Calculated properties

Task: estimate the PBEsol result for Mo₂TaSi₆ (C222, orthorhombic) (remark: without LO-TO splitting).
Answer: highest zone-center phonon 427 cm⁻¹

Task: estimate the r2SCAN+rVV10 result for Al₃RhCo₂ (Cmmm, orthorhombic).
Answer: volume 11.9 Å³ per atom

Task: estimate the LDA result for In₄Sb₃Se (I-42m, tetragonal).
Answer: volume 33.5 Å³ per atom

Q: What does revTPSS give for InSc₂YN₄ (Cmmm, orthorhombic)?
A: The formation energy is -1.34 eV per atom.

Q: What does r2SCAN+D3(BJ) give for BiOI (C2/m, monoclinic) (remark: without LO-TO splitting)?
A: The highest zone-center phonon is 522 cm⁻¹.

Q: What does PBEsol give for MoNi2Al (P4/mmm) (remark: doubtful)?
A: The mean Fermi velocity is 3.395 10⁵ m/s.

Task: estimate the HSE12s result for SnCuZr₂ (P4/mmm, tetragonal).
Answer: elastic Debye temperature 285.4 K

Q: What does AM05 give for TiN?
A: The density of states within about 0.2 eV of the Fermi level is 0.402 states/eV per atom, the mean Fermi velocity is 7.292 10⁵ m/s, the Drude plasma energy (mean over directions) is 7.912 eV and the resistivity times mean free path, ρλ (mean over directions) is 5.957 10⁻¹⁶ Ω m².
When it is measured, the plasma energy is 7 eV.

Q: What does PBEsol give for CdZnPtRh (Pmmm, orthorhombic) (constrained to the RhPtZnIn lattice) (remark: doubtful)?
A: The mean Fermi velocity is 5.536 10⁵ m/s.

Task: estimate the PBEsol result for HgPb₄S₅ (I4, tetragonal) (remark: doubtful: the gap is so narrow that the bands may be crossed or inverted).
Answer: calculated band gap 0.14 eV

Q: What does HSE06 give for ZnCuPtTa (F-43m, cubic)?
A: The volume is 14.7 Å³ per atom.

Q: What does rVV10 give for Sn₂ZrS₃Se₃ (P3m1, trigonal)?
A: The elastic constant C13 is 15.25 GPa, the elastic constant C33 is 36.15 GPa, the elastic constant C44 is 9.41 GPa and the Poisson's ratio (Hill average) is 0.264.

Q: What does rMGGAC give for Al₃BSb₄ (Pmm2, orthorhombic)?
A: The calculated band gap is 0.86 eV.

Task: estimate the rSCAN result for InRhPtHf (F-43m, cubic).
Answer: density of states within about 0.2 eV of the Fermi level 0.532 states/eV per atom and mean Fermi velocity 5.548 10⁵ m/s

Q: What does PBEsol give for PtRb₂I₆ (Fm-3m, cubic)?
A: The density is 5.433 g/cm³, the mean distance to the nearest neighbour is 2.952 Å, the lattice constant a is 11.13 Å and the mean distance from the I site to its first shell of neighbours is 2.670 Å.
As measured, it has a = 11.217 Å (diffraction).

Task: estimate the PET-OMat-S (machine-learned potential) result for Ga₂InAu (P4/mmm, tetragonal).
Answer: formation energy -0.06 eV per atom

Q: What does PBEsol on HSE06 bands + SOC give for AlB₂N₃ (I-4m2, tetragonal) (ε_biax = +0.75% in the (110) plane)?
A: The electron mobility at 300 K (mean over directions) is 629.2 cm²/(V s), the electron mobility at 300 K (in the strained plane, on average) is 733.2 cm²/(V s), the electron mobility at 300 K (normal to the strained plane) is 421.0 cm²/(V s), the hole mobility at 300 K (mean over directions) is 98.92 cm²/(V s), the hole mobility at 300 K (in the strained plane, on average) is 92.87 cm²/(V s) and the hole mobility at 300 K (normal to the strained plane) is 111.0 cm²/(V s).

Task: estimate the DD-RSH-CAM result for CsBrF6 (R-3m).
Answer: calculated band gap 8.16 eV

Q: What does WC give for SnSrK₂S₄ (I-42m, tetragonal)?
A: The hole mass (harmonic mean over directions) is 1.473 m_e.

Task: estimate the r2SCAN result for Hg₄Se₃S (Amm2, orthorhombic) (-4.5% [010] uniaxial strain, lateral dimensions fixed).
Answer: energy relative to the unstrained cell 11.86 meV/atom and uniaxial stress, positive in tension -2.835 GPa

Q: What does HSE06 give for FeVO4 (F222)?
A: The largest spin moment on one atom is 4.052 μB.
Experimentally, FeVO4 (P-1) has an ordered moment of 4.51 μB (for Fe, the largest of three sites, along the ellipse's major axis, at 2 K, by neutron diffraction).

Task: estimate the HSE06 result for Ru₆Ti₂B (Fm-3m, cubic).
Answer: Poisson's ratio (Hill average) 0.328, longitudinal speed of sound in a polycrystal 6.558 km/s, transverse speed of sound in a polycrystal 3.318 km/s and elastic Debye temperature 468.8 K

Task: estimate the HLE17 result for Pt₂Rb₃KH₄ (P-4m2, tetragonal).
Answer: calculated band gap 2.90 eV

Task: estimate the r2SCAN result for RbSbCl₃F (P1, triclinic).
Answer: calculated band gap 3.84 eV